DFT results

Crystal; Symmetry; Case; Method; Remark; Volume [Å³/atom]; experiment
BiSb3O6; Pc, #7; -; PBEsol; -; 16.7; -
MgZn4SSe4; I-4m2, #119; -; PBEsol; -; 22.4; -
Sc3S4; I4/mmm; -; AM05; -; 19.1; -
BaCaAsF; P4/nmm; -; BEEF-vdW; -; 27.9; -
BaCaSn2Te4; P2/m; -; mBEEF; -; 35.8; -
In3AlSe6; R3, #146; under biaxial strain of -0.75% in the (0001) plane; SevenNet-0 (machine-learned potential); -; 25.3; -
AlB2-type HfB2; P6/mmm, #191; under biaxial strain of +2.25% in the (10-10) plane; r²SCAN+D3(BJ)+SOC; -; 10.1; unstrained HfB2 (P6/mmm): volume 9.90 Å³/atom (diffraction)
TeSe2; C2/m; -; r²SCAN+D3(BJ); -; 27.6; -
SrSc2O4; Ama2, #40; under biaxial strain of -0.5% in the (010) plane; r²SCAN+SOC; -; 16.9; -
AuInSTe; I212121, #24; -; r²SCAN+SOC; -; 28.3; -
Ni2Si; Fm-3m, #225; -; HSE06; -; 12.0; Ni2Si (P63/mmc): volume 10.51 Å³/atom (diffraction)
SnAs; P63/mmc, #194; -; vdW-DF3-opt1; -; 23.9; -
HfTiAl2; P4/mmm; -; PET-MAD-S 1.6 (machine-learned potential); -; 17.3; -
PdAgO2; Pmmm; -; PBEsol; -; 13.4; -
BaMnP; P4/nmm; -; r2SCAN; doubtful; 25.6; -
LaScPd2; P4/mmm; -; r²SCAN+SOC; -; 20.9; -